Within MN15, monoclinic GaInSSe in Cm (biaxial ε∥ = -2.25%, (001) plane) is found to have a calculated band gap of 3.40 eV. tetragonal BC3Mn8 in P422 was studied in DFT-PBEsol, where its transverse speed of sound in a polycrystal equals 3.656 km/s and its elastic Debye temperature equals 605.2 K. tetragonal Al2BaSe4 in I4/m was studied in MACE-MPA-0 (machine-learned potential), where its lowest optical phonon at the zone centre (negative if imaginary) equals -50.97 cm⁻¹. triclinic Ag2GeHgSSe2Te in P1 was studied in HISS, where its volume equals 26.8 Å³/atom. Within DFT-PBEsol, trigonal Au9Nb2Ti in P-3m1 is found to have a spin polarisation near the Fermi level of 18.91 %. Within DFT-r2SCAN, rhombohedral BiNaS2 in R-3m is found to have a density of 4.032 g/cm³, a mean distance to the nearest neighbour of 2.637 Å, a lattice constant a of 4.150 Å, a lattice constant c of 24.53 Å and a mean distance from the Na site to its 2 nearest neighbours of 2.570 Å. Within DFT (LDA), cubic GaNiP in F-43m is found to have a formation energy of -0.35 eV/atom. trigonal HgMgTe4Zn2 in P3m1 was studied in TASK, where its calculated band gap equals 1.60 eV. Within DFT-r2SCAN, tetragonal BaGa3In in I-4m2 (biaxial ε∥ = +3%, (001) plane) (remark: without LO-TO splitting) is found to have a highest zone-center phonon frequency of 193 cm-1. orthorhombic CdHg3Se5Zn in Imm2 (under 2 GPa pressure) was studied in SOGGA11, where its volume equals 29.2 Å³/atom. chalcostibite CuSbS2 in Pnma (+2.4% biaxial strain in the (100) plane) was studied in N12-SX, where its calculated band gap equals 1.37 eV. As measured, CuSbS2 (Pnma) has an optical gap of 1.4 eV (taken as an indirect edge, at an unstated temperature, by diffuse reflectance, on a powder). tetragonal Al3Cu3NbTa in P4mm was studied in PET-OMAD-S (machine-learned potential), where its formation energy equals -0.07 eV/atom. Within evGW0@r2SCAN, trigonal HgMg2S6Zn3 in P3m1 is found to have a calculated smallest direct gap of 2.264 eV. tetragonal MgPbSSe in P-4m2 was studied in PET-OMAD-S (machine-learned potential), where its formation energy equals -0.76 eV/atom. Within DFT (LDA), tetragonal As2CdRb2Sr in P-4m2 is found to have a calculated smallest direct gap of 0.662 eV. rhombohedral Ga3InO8Zn2 in R-3m was studied in DFT-r2SCAN, where its lowest optical phonon at the zone centre (negative if imaginary) equals 105.7 cm⁻¹, its mean electronic relative permittivity equals 3.966, its long-wavelength refractive index (mean over directions) equals 1.992 and its birefringence (extraordinary less ordinary index) equals 0.034.